First-principles data

formula; symmetry; functional; cell volume per atom [Å³/atom]; expt.
Hf2Al3; Fdd2; r2SCAN; 17.9; -
Pb3Y2Sn3S12; Pmc2_1, no. 26; r2SCAN; 23.2; -
KTlVCl4; I4mm, no. 107; r²SCAN+U+rVV10; 26.8; -
CdIn2CrCl6; I4/m, no. 87; r²SCAN+U+rVV10; 25.4; -
Ag6In3Ga2; P-1, no. 2; r2SCAN; 19.8; -
Pb2TmSbO6; C2/m, no. 12; r2SCAN; 14.0; -
Y3Cu2Al7; R-3m; r2SCAN; 18.3; -
Ti4Rh7Ge6; Im-3m, no. 229; r2SCAN; 14.9; -
Ba5Er8Zn4O21; I4/m, no. 87; r2SCAN; 13.9; volume = 14.04 Å³/atom (diffraction)
LiAgBi2S4; P2/m; r2SCAN; 22.0; -
Cr5O2(PO4)2; P-1, no. 2; r²SCAN+U; 12.2; -
MgSiF6·6H2O; P2_1/c, no. 14; r²SCAN+rVV10; 9.4; volume = 10.32 Å³/atom (diffraction)
Ti3Cu4Zn2; Cccm, no. 66; r2SCAN; 13.4; -
Ba2MnPuO6; Fm-3m, no. 225; r²SCAN+U; 14.7; -
ordered Ba0.5Ca0.5CuSi; P-3m1, no. 164; r2SCAN; 22.5; -
AuBiSb; C2, no. 5; r²SCAN+rVV10; 28.3; -
Tb4Mg3Co2; P2/m, no. 10; r2SCAN; 24.1; -
MgPtZn; Imma, no. 74; r2SCAN; 16.1; -
La4Rh2Pd5; P2/m, no. 10; r2SCAN; 21.9; -
Sr2Ag; C2/m, no. 12; r2SCAN; 39.9; -
Y5Sb2P; Pnma, no. 62; r²SCAN+rVV10; 26.2; -
La3MgP2N6; P-3m1, no. 164; r2SCAN; 14.4; -
Na3Mn3GeO8; C2/m, no. 12; r²SCAN+U; 11.3; -
CsTlHgBr6; P312, no. 149; r²SCAN+rVV10; 39.5; -
Nb2WO6; P4_2/mnm, no. 136; r²SCAN+U; 11.9; -
Ca4InSnN2; Amm2; r2SCAN; 21.7; -
La2Pt4AuAs3; P-4m2, no. 115; r2SCAN; 20.1; -
K2CuMnBr6; I4/m, no. 87; r²SCAN+U+rVV10; 27.8; -
CaFe2Al; Pmma, no. 51; r2SCAN; 18.3; -
Tl4PoBr2; I-42d; r²SCAN+rVV10; 34.3; -
ordered Cs0.25Na0.5Li0.25H; Cmcm, no. 63; r2SCAN; 16.8; -
Li3NpBr8; C2/m, no. 12; r²SCAN+rVV10; 27.6; -